Computed values

WTeS (space group R3m, no. 160) by HSE06 -> computed least direct gap 2.03 eV
α-sodium manganese(III) oxide by PBE -> computed least direct gap 1.67 eV
LuLiO<sub>2</sub> (space group I4<sub>1</sub>/amd, no. 141) by HSE06 -> computed least direct gap 5.90 eV
MgCrO4 (space group I-4) by r2SCAN+U -> computed least direct gap 3.27 eV
Tl<sub>4</sub>CsBrCl<sub>4</sub> (space group P-3m1, no. 164) by HSE06 -> computed least direct gap 3.46 eV
NaSnF3 (space group R-3) by HSE06 -> computed least direct gap 5.00 eV
perovskite lanthanum tungsten nitride by HSE06 -> computed least direct gap 2.19 eV [experiment: smallest direct gap 2.2 eV (powder)]
MoCr<sub>3</sub>GaSe<sub>8</sub> (space group Cm, no. 8) by PBE -> computed least direct gap 0.22 eV
Hf<sub>2</sub>GeN<sub>2</sub>S<sub>2</sub> (space group R-3m, no. 166) by PBE -> computed least direct gap 1.49 eV
TlRb<sub>2</sub>PBr<sub>6</sub> (space group Fm-3m, no. 225) by HSE06 -> computed least direct gap 1.05 eV
Pb2CuTeO6 (space group I4/m) by r2SCAN+rVV10 -> computed least direct gap 1.49 eV
caesium hexafluorozirconate (space group P6<sub>3</sub>mc, no. 186) by HSE06 -> computed least direct gap 9.32 eV
RhBa<sub>2</sub>H<sub>5</sub> (space group I4mm, no. 107) by HSE06 -> computed least direct gap 0.93 eV
LiAuI4 (space group P-1) by HSE06 -> computed least direct gap 1.79 eV, density 4.88 g/cm³, energy above competing phases -5 meV/atom
ZnMg<sub>5</sub>P<sub>2</sub>N<sub>2</sub> (space group I422, no. 97) by HSE06 -> computed least direct gap 2.10 eV
diphosphorus tetroxide (space group C2/c, no. 15) by PBE+D3 -> computed least direct gap 4.35 eV